With DFT-PBE, we obtain for Au1 Ni1 Sn2 in P-3m1 (cell parameters taken from PtAuSn2) a near-Fermi-level density of states (DOS, window half-width ≈ 0.2 eV) of 0.550 states/eV per atom and an average band velocity magnitude at EF of 6.387 10⁵ m/s.
Calculations on As2 Ga2 In2 P1 Sb1 in Pmm2 with DFT-PBEsol yield a V/N of 26.1 Å³ per atom.
With DFT-PBEsol, we obtain for Pd3 Rb2 Se4 in Fddd (-1% uniaxial strain parallel to [010]) a length of lattice vector a of 6.377 Å, a unit-cell parameter b of 10.97 Å, a unit cell dimension c of 27.04 Å, a theoretical density of 5.663 g/cm³, an average nearest-neighbor distance ⟨dNN⟩ of 2.709 Å and a minimum distance from Rb to its nearest neighbors of 3.611 Å. As measured, Pd3 Rb2 Se4 (Fddd) has a = 6.353, b = 11.076, c = 27.092 Å (powder X-ray diffraction, on the paper's own axes).
With MACE-MPA-0 (machine-learned potential), we obtain for YNiCu in Imma a frequency of the lowest Γ-point optical mode (negative values denote imaginary frequencies) of 78.99 cm^-1.
Calculations on WS3 in Pm-3m (+4.5% biaxial strain in the (001) plane, other dimensions held) with optB88-vdW yield an E_strain of 68.30 meV/atom and a mean in-plane stress σ∥ (positive = tensile) of 8.377 GPa.
With DFT-PBE, we obtain for Hf1 O8 Si2 Zr1 in C222 (+1% uniaxial strain parallel to [100]) a length of lattice vector a of 5.360 Å, a unit-cell parameter b of 9.875 Å, a unit cell dimension c of 5.287 Å, a theoretical density of 5.386 g/cm³, an average nearest-neighbor distance ⟨dNN⟩ of 1.846 Å and a minimum distance from Zr to its nearest neighbors of 2.019 Å.
With LAK, we obtain for Ge1 O8 Si1 Sn2 in Cmmm (remark: doubtful: it includes the strain energy of another functional's geometry) an E_form of -2.10 eV per atom.
With DFT (LDA), we obtain for WSbI in P-6m2 (on the lattice of WBiI) a calculated energy gap of 0.00 eV.